Na3Co(NO2)6 (R-3): theory against experiment

### Volume
| source | value | notes |
|---|---|---|
| lab | 11.70 Å³/atom | 10 K, diffraction |
| lab | 11.89 Å³/atom | 293 K, diffraction |
| r2SCAN+U | 11.78 Å³/atom | calculated |